First-principles data

At the r2SCAN level, mu-Nb7Co6 (at 16 GPa) shows a (V − V0)/V0 of -6.081 %. According to PET-OMat-S (machine-learned potential), Sc4PtAu2Ga (R-3m) (on the lattice of Sc4PtCu2Ga) has a c44 of 34.78 GPa, a ν_VRH of 0.370, a longitudinal wave speed cL in a polycrystal of 4.463 km s⁻¹, a polycrystalline transverse sound velocity of 2.026 km s⁻¹ and a Debye temperature derived from elastic moduli of 260.1 K. At the PBEsol level, SrSiO3 (Pm-3m, No. 221) shows a theoretical band-gap energy of 2.87 eV. At the HSE06 level, PbIn2SnO6 (R-3, No. 148) (at 6 GPa) shows a theoretical minimum direct band gap of 3.026 eV. At the r2SCAN level, Sr2BaPBi (P4/mmm) shows a ΔHf of -1.09 eV/atom. At the r2SCAN level, AgIn2Bi (R3m, No. 160) shows a V/N of 27.1 Å^3/atom. According to vdW-DF-cx, Nb4O5 (P42/nmc, No. 137) has a density of electronic states g(E) within roughly 0.4 eV on either side of the Fermi level of 0.320 states/eV per atom. At the PET-OMat-S (machine-learned potential) level, Mn2Co2PdPt5Ni6 (Fmm2, No. 42) (remark: without LO-TO splitting) shows an ω_max(Γ) of 253 cm^-1. According to MS0, Cs4CdIn2Cl12 (R-3m, No. 166) (on the lattice of Cs4CdBi2Cl12) has a CBM effective mass of 0.40 m₀. At the r2SCAN+D3(BJ) level, C6H14N4O4S2 (P-1, No. 2) shows a V/N of 10.0 Å^3/atom. Experiment gives it a volume of 10.37 Å³/atom (100 K, diffraction). At the r2SCAN level, Sc3IrRhPb (I4/mmm, No. 139) (I4/mmm order with 80% unlike pairs) shows a V/N of 19.4 Å^3/atom. According to PBEsol, Cu4InGaAl2S8 (Amm2, No. 38) (-2% uniaxial strain along [100]) has a hole effective mass mh* harmonically averaged over directions of 0.416 m₀, an E(ε) − E(0) of 2.387 meV atom⁻¹ and a stress along the uniaxial loading direction (positive for tension) of -1.952 GPa. At the MACE-MPA-0 (machine-learned potential) level, Fe2PtNi9 (Cmmm, No. 65) (+1.5% uniaxial strain along [001]) shows a V/N of 11.6 Å^3/atom. According to PBEsol, LiNbRuPb (F-43m, No. 216) (remark: doubtful) has a static dielectric constant of 49.0. According to r2SCAN, Cr2B (I4/mcm) (at 3 GPa) has a length of lattice vector a of 5.093 Å, a lattice parameter c of 4.231 Å, a volumetric mass density of 6.949 g/cc, an average nearest-neighbour interatomic distance of 2.155 Å, a minimum first-shell coordination distance d_min of B of 2.116 Å and a longest B bond length in the first coordination shell of 2.175 Å. In the lab, Cr2B (CuAl2 type, I4/mcm) at ambient pressure shows a density of 6.53 g/cm³ (theoretical (X-ray) density). In the lab, Cr2B (Fe2B type, I4/mcm) at ambient pressure shows a = 5.18, c = 4.31 Å. According to PBEsol+SOC, CsTaCl3 (P63/mmc, No. 194) (remark: doubtful: a missing or small moment may come from starting with too little spin, or none) has a density of electronic states g(E) within roughly 0.2 eV on either side of the Fermi level of 0.281 states/eV per atom. At the HSE06 level, NiAl4 (I4/m, No. 87) (-2.4% biaxial strain in the (001) plane) shows a theoretical band-gap energy of 0.00 eV. At the PBEsol level, Cr3Fe5 (Cmmm, No. 65) (+2% biaxial strain in the (001) plane, other dimensions held) (remark: doubtful) shows a total magnetic moment per atom of 0.45 μ_B/atom. At the r2SCAN level, Mn3HgS4 (Pmm2, No. 25) (remark: not the ground state) shows a ΔHf of -0.84 eV/atom. According to PET-OMat-S (machine-learned potential), V2PdAu (P4/mmm) (on the lattice of V2PdCu) has a c44 of 162.2 GPa and a ν_VRH of 0.322. At the AK13 level, Sn3Ge3Se2Te4 (Cm, No. 8) (remark: doubtful) shows a CBM effective mass of 0.18 m₀. At the r2SCAN level, W2TiTa2C5 (R3m, No. 160) shows a V/N of 10.7 Å^3/atom. According to LDA, Mg3BN3 (P4/mmm, No. 123) has a V/N of 10.3 Å^3/atom. Experimentally, Mg3BN3 (P63/mmc) has a volume of 12.46 Å³/atom (diffraction). At the optB88-vdW level, NbPt6Sn (P4/mmm) shows a ΔHf of -0.49 eV/atom.